NaGaSeTe [R3m], on the lattice of InGaSeTe / LDA / density of states N(E) averaged over approximately EF ± 0.2 eV 0.703 states/eV per atom / Fermi-surface average of vF 2.425 10⁵ m/s
fluorite silica / MACE-MPA-0 (machine-learned potential) / E − E(Pna21) 1160 meV per atom
Er2Ni2AlGe4 [Cmce] / PBE / E_form -0.54 eV/atom
CdI2-type platinum diselenide, constrained to the PtS2 lattice / rev-vdW-DF2 / incompressibility 124 GPa
MgZn2O3 [Cmc2_1], biaxially strained by -3% in the (001) plane / PBE / a-axis lattice constant 3.198 angstrom / unit cell dimension b 16.53 angstrom / length of lattice vector c 5.408 angstrom / volumetric mass density 4.718 g cm⁻³ / avg. NN distance rNN 1.970 angstrom / minimum first-shell coordination distance d_min of Mg 1.961 angstrom
titanium orthosilicate [I4_1md] / SevenNet-l3i5 (machine-learned potential) / E_form -2.74 eV/atom
orthorhombic lanthanum chromite, constrained to the YCrO3 lattice / PBE / magnetic moment per atom 0.60 μB/atom
SnGeTeSe [Cm] / SevenNet-0 (machine-learned potential) / E_form -0.27 eV/atom
HfZrN2 [P4/mmm], biaxially strained by +0.8% in the (001) plane / PW91 / cell volume per atom 12.1 Å³/atom
Al2AsSb [P3m1], under biaxial strain of -3% in the (0001) plane, other dimensions fixed / PET-OMat-S (machine-learned potential) / lowest zone-center optical phonon frequency (negative if imaginary) 32.16 cm⁻¹
TiWO5 [I4mm] / PET-MAD-S 1.6 (machine-learned potential) (remark: without LO-TO splitting) / highest Γ-point phonon frequency 1023 cm⁻¹
TiAl2N3 [Pmmn] / PBE (remark: doubtful: it includes the strain energy of another functional's geometry) / E_form -1.39 eV/atom
full-Heusler MnNi2Sn / r2SCAN+rVV10 / magnetic moment per atom 1.11 μB/atom; vs experiment: saturation moment per atom 1.002 μB (low-temperature magnetization)
YLaSiGeO7 [P1], +3.6% biaxial strain in the (010) plane / r2SCAN / effective mass of electrons 0.51 m0
rutile titanium dioxide, -1.6% strain applied along the [001] axis / PET-OMat-S (machine-learned potential) / energy relative to the unstrained structure 3.155 meV per atom / stress along the uniaxial loading direction (positive for tension) -6.019 GPa
2H-tungsten diselenide, P = 4 GPa / GFN1-xTB (tight binding) / cell volume per atom 17.7 Å³/atom; vs experiment: WSe2 (P63/mmc) at ambient pressure: volume 20.15 Å³/atom (diffraction)
BaSrTi2O6 [Fm-3m], -1.5% biaxial strain in the (001) plane / MACE-MPA-0+D3(BJ) (machine-learned potential) / cell volume per atom 12.2 Å³/atom
Mo2STe3 [P3m1] / rev-vdW-DF2 / cell volume per atom 23.2 Å³/atom
Ni3Sn2Sb2 [C2/m], +0.75% shear strain between [010] and [100] / PBEsol / density of states N(E) averaged over approximately EF ± 0.2 eV 0.432 states/eV per atom / energy relative to the unstrained structure 0.157 meV per atom / τ_shear 0.381 GPa
PtCu6 [R-3m] / PET-OMat-S (machine-learned potential) / cell volume per atom 12.6 Å³/atom
Bi2FeAlO6 [R3] / PET-OMat-S (machine-learned potential) (remark: not the ground state) / Hill shear modulus 56.04 GPa / Young's modulus E in the Hill approximation 144.8 GPa / elastic stiffness constant C11 244.2 GPa / elastic stiffness constant C12 115.6 GPa / elastic stiffness constant C13 46.26 GPa / elastic stiffness constant C33 174.5 GPa
HfNb3Al2C2 [P3m1] / r2SCAN / E_form -0.68 eV/atom
MnS2 [Pa-3], -0.75% uniaxial strain along [111] / PBEsol / magnetic moment per atom 0.33 μB/atom
Ge2SeTe, two-dimensional crystal, in-plane εxx = εyy = +0.5% / r2SCAN / electron affinity 3.58 eV
In2AlPAs2 [Cm], at 4 GPa / PBE / computed band gap 0.81 eV
LaYAl2O6 [P4/mmm] / r2SCAN / computed minimum direct band gap 4.072 eV
CdSnSe2 [P4mm] / LDA (remark: doubtful) / density of states N(E) averaged over approximately EF ± 0.2 eV 0.259 states/eV per atom
NiAg11Sn3Sb [Pm], -3% biaxial strain in the (100) plane, other dimensions held / r2SCAN / avg. NN distance rNN 2.802 angstrom / minimum first-shell coordination distance d_min of Sb 2.658 angstrom / largest Sb–ligand distance in the first coordination shell 3.168 angstrom
CsRbF2 [R-3m] / PBE+D3 / cell volume per atom 26.1 Å³/atom
KYS2 [R-3m], +1.5% uniaxial strain along [1-100] / PBE / cell volume per atom 26.4 Å³/atom; vs experiment: unstrained KYS2 (R-3m): volume 25.54 Å³/atom (293 K, diffraction)
Ag3Cu3SnSb [Pmm2], P = 8 GPa / PET-OMat-S (machine-learned potential) / cell volume per atom 16.0 Å³/atom
Mo3IrCuAl3 [P3m1], biaxially strained by -1% in the (0001) plane / PBEsol / strain along the (0001) plane normal 0.676 %